DFT results

When paramelaconite (Cu4O3) is calculated with LDA+U, the density of states within about 0.4 eV of the Fermi level is 0.053 states/eV per atom, the spin polarisation near the Fermi level is -17.24 % and the largest spin moment on one atom is 0.636 μB. As measured, Cu4O3 (I41/amd) has an ordered moment of 0.46 μB (single crystal, for Cu, single-crystal neutron diffraction).
When InNa5O4(010) in Pmmn (11.4 Å thick film) is calculated with LDA, the electron affinity is 2.6 eV.